Simulation summary

tetragonal InAgSe₂ (structure relaxed with r2SCAN+rVV10) was studied in LC-ωPBE, where its computed E_gap equals 5.4 eV. In experiments on InAgSe2 (I-42d), the band gap is 1.23 eV (approximate value).
Within HSE06, rutile SnO₂ (P4₂/mnm, No. 136) is found to have a computed E_gap of 2.9 eV. As measured, SnO2 (P42/mnm) has a band gap of 3.5 eV (approximate).
CrOCl (Pmmn) was studied in r²SCAN0, where its magnetic moment equals 1.0 Bohr magnetons per atom.
perovskite KZnF3 (Pm-3m) was studied in r²SCAN, where its static dielectric constant κ equals 8. Experimentally, it has a static permittivity of 8.6 (single crystal, infrared reflectivity at room temperature).
sinoite (Si₂ON₂) was studied in r²SCAN0, where its incompressibility equals 146 GPa.
monoclinic CrCl₃ was studied in BEEF-vdW, where its volume per atom equals 25 A^3/atom. In the lab, CrCl3 (P3212) shows a volume of 22.60 Å³/atom (diffraction).
Within revTPSS, orthorhombic Al₂Fe₃Si₄ (Cmcm, No. 63) is found to have a volume per atom of 12 A^3/atom. Experiment gives it a volume of 12.81 Å³/atom (293 K, diffraction).
orthorhombic GaLaO₃ (Pnma, No. 62) was studied in PBE+D3, under hydrostatic pressure, where its incompressibility equals 162 GPa. As measured, it has a bulk modulus of 165 GPa (second-order Birch-Murnaghan fit to published V-P data).
CsInTe2 (C2/c) was studied in r²SCANh, where its unit-cell parameter a equals 12.537 Å, its lattice constant b equals 12.537 Å, its c equals 18.273 Å and its β angle equals 99.86 degrees.
Within vdW-DF2, hexagonal MnLuO₃ (P6₃cm, No. 185) is found to have a volume per atom of 13 A^3/atom. Measurements on it find a volume of 11.96 Å³/atom (293 K, diffraction).
LaNi12B6 (Cmc21) was studied in PBE, where its unit-cell parameter a equals 9.618 Å, its lattice constant b equals 7.418 Å and its c equals 11.094 Å. In experiments on it, a = 9.598, b = 7.414, c = 11.075 Å (diffraction, on the paper's own axes).
Within vdW-DF3-opt2, chalcopyrite AlCuS₂ (I4̄2d, No. 122) is found to have a unit-cell parameter a of 5.302 Å and a c of 10.501 Å. Experimentally, it has a = 5.334, c = 10.444 Å (diffraction).
Within HSE06, tetragonal CdTl₄I₆ (P4/mnc, No. 128) is found to have a ΔE_f of -0.7 eV per atom.
Within B3LYP, NbCo3 (P63mc) is found to have a spin moment of niobium of 0.52 μB and a spin moment of cobalt of 1.99 μB.
orthorhombic Ga₄Bi₂O₉ (Pbam, No. 55) was studied in vdW-DF3-opt2, where its incompressibility equals 93 GPa. When it is measured, the bulk modulus is 102 GPa (synchrotron powder XRD in diamond anvil cell).
monoclinic ZrO₂ was studied in revTPSS, where its unit-cell parameter a equals 5.140 Å, its lattice constant b equals 5.262 Å, its c equals 5.301 Å and its β angle equals 99.19 degrees. Experiment gives ZrO2 (P21/c) a = 5.147, b = 5.204, c = 5.313 Å (X-ray powder diffraction, on the paper's own axes).